## carbon disulphide (P4$_2$/mnm, #136)
rVV10 results
remark: without LO-TO splitting
highest zone-center phonon frequency: 1478 cm⁻¹
experiment: CS2 (Cmce): highest zone-centre phonon 1530 cm⁻¹ (ATR infrared)

## ordered Ge$_{0.75}$Si$_{0.25}$ (P2$_1$/m, #11), (001) plane strained biaxially by +2%
Tersoff (force field) results
remark: without LO-TO splitting
highest zone-center phonon frequency: 470 cm⁻¹